## Ge2Si [P3m1]
r2SCAN results
V/N: 22 Å3/atom

## Ag5Cl4Br [I4/mmm]
r2SCAN results
V/N: 22 Å3/atom

## Si2GeSn [P3m1], (0001) biaxial strain, ε = -4.5%
PBEsol results
V/N: 23 Å3/atom

## delta3-molybdenum mononitride, (0001) biaxial strain, ε = -3.6%
PBE results
V/N: 10 Å3/atom
experimental value: unstrained MoN (P63mc): volume 10.01 Å³/atom (diffraction)

## ZrSiO4 [C2/m]
PBEsol results
V/N: 12 Å3/atom
experimental value: ZrSiO4 (I41/amd): volume 10.86 Å³/atom (diffraction)

## Al2BP3 [P3m1]
PBEsol results
V/N: 17 Å3/atom

## Sc4InN5 [R-3m], (0001) biaxial strain, ε = +2%
LDA results
V/N: 12 Å3/atom

## ScGe2SbTe5 [P3m1], (0001) biaxial strain, ε = +2%
rev-vdW-DF2 results
V/N: 30 Å3/atom

## TaNb3As2P2 [Cm], (001) biaxial strain, ε = -2%
r2SCAN results
V/N: 16 Å3/atom

## YAlO3 [Imma], at 9 GPa
PBE results
V/N: 10 Å3/atom
experimental value: YAlO3 (P63/mmc) at ambient pressure: volume 12.34 Å³/atom (diffraction)

## AgBiF4 [R-3m]
PBE results
V/N: 16 Å3/atom

## Ir2PtNiSi4 [Pm], (100) biaxial strain, ε = -3%
r2SCAN results
V/N: 13 Å3/atom